At the r2SCAN+rVV10 level, VCr2C2 in Cmcm (no spin) shows a cell volume per atom of 9.1 Å³ per atom. As measured, VCr2C2 (Cmcm) has a volume of 9.27 Å³/atom (diffraction). According to DFT-r2SCAN, ZrV15P64 in C2 has a cell volume per atom of 16.7 Å³ per atom. At the r2SCANh level, half-Heusler NiYSb shows a cell volume per atom of 21.0 Å³ per atom. Experimentally, NiYSb (F-43m) has a volume of 20.96 Å³/atom (diffraction). According to DFT-PBEsol, Hf2BN in Cmcm has a cell volume per atom of 12.1 Å³ per atom. According to r2SCAN+rVV10, NiUSb2 in P4/nmm has a cell volume per atom of 21.9 Å³ per atom. According to DFT-r2SCAN, Tc2Ba3O8 in R-3m has a cell volume per atom of 16.8 Å³ per atom. At the r2SCAN+U level, Rh15Ni8CuO32 in Cm shows a cell volume per atom of 10.9 Å³ per atom. According to r2SCAN+rVV10, Zn3Zr3N in Fd-3m has a cell volume per atom of 15.6 Å³ per atom. According to DFT-r2SCAN, B33 NiTi in Cmcm has a cell volume per atom of 13.5 Å³ per atom. When NiTi (P21/m) is measured, the volume is 13.64 Å³/atom (diffraction). According to DFT-r2SCAN, SnOsSc2 in P4/mmm has a cell volume per atom of 19.9 Å³ per atom. At the r2SCAN+rVV10 level, TiHf2N in P63/mmc shows a cell volume per atom of 16.0 Å³ per atom. According to r2SCANh, Ag16Zn8MoSi7O32 in P1 has a cell volume per atom of 13.3 Å³ per atom. According to DFT-r2SCAN, AuPdHf4 in P4/mmm has a cell volume per atom of 19.8 Å³ per atom. At the DFT-r2SCAN level, Al2InY2 in Cmmm shows a cell volume per atom of 23.1 Å³ per atom. According to r2SCAN+rVV10, Ag3CsSe2 in C2/m has a cell volume per atom of 25.6 Å³ per atom. Experiment gives Ag3CsSe2 (C2/m) a volume of 26.02 Å³/atom (diffraction). According to DFT-r2SCAN, Zn3Ni4V in I4/mmm has a cell volume per atom of 11.8 Å³ per atom. According to r2SCAN+rVV10, PdK2S2 in Immm has a cell volume per atom of 23.6 Å³ per atom. At the r2SCAN+rVV10 level, Bi12Ir4Sr in Im-3 shows a cell volume per atom of 27.5 Å³ per atom. According to r2SCAN+U+rVV10, CuSr2F6 in Cmce has a cell volume per atom of 14.7 Å³ per atom. As measured, CuSr2F6 (Cmce) has a volume of 14.88 Å³/atom (diffraction). At the r2SCAN+rVV10 level, TaNaSb2 in R-3m shows a cell volume per atom of 24.3 Å³ per atom. According to r2SCAN+rVV10, SnB2O3F2 in P31m has a cell volume per atom of 10.2 Å³ per atom. According to r2SCAN+U, MoUO5 in Pcca has a cell volume per atom of 14.0 Å³ per atom. Measurements on it find a volume of 13.80 Å³/atom (293 K, diffraction). At the r2SCAN+rVV10 level, C3AsN3F8 in C2/c shows a cell volume per atom of 12.5 Å³ per atom. At the DFT-r2SCAN level, orthoferrite FeYbO3 in Pnma shows a cell volume per atom of 10.9 Å³ per atom. Experiment gives it a volume of 11.01 Å³/atom (diffraction). According to r2SCAN+rVV10, CaRbAs in P4/nmm has a cell volume per atom of 34.4 Å³ per atom. At the r2SCAN+rVV10 level, TaNbSe in P4/nmm shows a cell volume per atom of 18.8 Å³ per atom. At the r2SCANh level, MnGe23O48 in C2 shows a cell volume per atom of 13.6 Å³ per atom. At the r2SCAN+rVV10 level, ilmenite NaBiO3 in R-3 shows a cell volume per atom of 14.1 Å³ per atom. Experimentally, it has a volume of 14.30 Å³/atom (diffraction). According to DFT-r2SCAN, ScTiNi2Sn2 in R3m has a cell volume per atom of 18.2 Å³ per atom. At the DFT-r2SCAN level, Al2ZnGeN4 in Pmn21 shows a cell volume per atom of 10.9 Å³ per atom. At the DFT-r2SCAN level, CoFeHo in Imma shows a cell volume per atom of 15.7 Å³ per atom. According to DFT-r2SCAN, B2 CdAu has a cell volume per atom of 18.8 Å³ per atom. As measured, it has a volume of 18.30 Å³/atom (diffraction).